1. Sr16CuHf15O45F3 in P1: HSE06 calculated band gap 3.40 eV
2. Zn5Ga3Al2As5S5 in #25: DD-r²SCANH with spin-orbit coupling calculated band gap 1.93 eV
3. beryllium nitride (Be3N2) in #167: r²SCAN calculated band gap 4.99 eV; vs lab value: Be3N2 (Ia-3): band gap = 3.8 eV (film, ellipsometry)
4. Bi5Mo2O11Cl5 in #2: HSE06 calculated band gap 2.68 eV
5. ordered Ge0.25Si0.75 in #166: HSE06 calculated band gap 0.94 eV
6. ZnSc3GaAl2O10 in #8: r²SCAN calculated band gap 3.42 eV
7. NaCaSnON in #160: r²SCAN+rVV10 calculated band gap 2.11 eV
8. Si3C4 in #136: HSE06 calculated band gap 0.94 eV
9. SiTeO4 in #11: r²SCAN calculated band gap 4.37 eV
10. Ta5Nb4Cd3P6S6 in #189: r²SCAN calculated band gap 0.00 eV
11. Bi2Mg23Hg8Te31 in #6: HSEsol calculated band gap 1.02 eV
12. B4AsP3 in #156: HSE06 calculated band gap 1.60 eV
13. Ni23Pt19 in #65: r²SCAN calculated band gap 0.00 eV
14. Mg3Al4As6S8Br2 in #164: HSE06 calculated band gap 2.11 eV
15. NaLi3Mg6W10N20 in #25: r²SCAN calculated band gap 0.00 eV
16. Pd4PtCu4Zn in #160: HSE06+D3 calculated band gap 0.00 eV
17. Ba3SiO in #185: HSE06 calculated band gap 0.85 eV; vs lab value: Ba3SiO (orthorhombic inverse perovskite, Pnma): band gap = 0.62 eV (ceramic, 300 K, diffuse reflectance)
18. HgMo4S8 in #36: HSE06 calculated band gap 1.10 eV
19. SrLaSc2O5F in #36: HSE06 calculated band gap 5.74 eV
20. MgNb2O6 in Pbcn: TASK calculated band gap 4.62 eV; vs lab value: optical gap = 4.2 eV (single crystal, 15 K, optical absorption edge)
21. SrCa3Y2Hf8Cu3Te6 in #139: r²SCAN calculated band gap 0.00 eV
22. Cu2MoO4 in #70: r²SCAN calculated band gap 1.59 eV
23. Tl3AsSe3 in R3m: G0W0 with spin-orbit coupling calculated band gap 1.27 eV; vs lab value: band gap = 1.3 eV
24. Mg7Ga8SnSe12S8 in #6, no spin: HSE06+D3 calculated band gap 0.31 eV
25. TlIn2Ga2O6(AsO4) in R-3: r²SCAN+rVV10 calculated band gap 1.52 eV
26. Pt2NiAl in #139: r²SCAN calculated band gap 0.00 eV
27. Na3ScCl6 in #163, no spin: r²SCAN+rVV10 calculated band gap 4.50 eV
28. YCuSe2 in #156: DD-r²SCANH with spin-orbit coupling calculated band gap 1.99 eV
29. LiAl5Sb4Te2 in #5: HSE06 calculated band gap 1.90 eV
30. Hg3BeS4 in #121: an optimally tuned hybrid with spin-orbit coupling calculated band gap 1.53 eV
31. CaHf2SnS6 in C2/m: HSE06 calculated band gap 2.01 eV
32. Ga3Se2S in #63: HSE06 calculated band gap 2.09 eV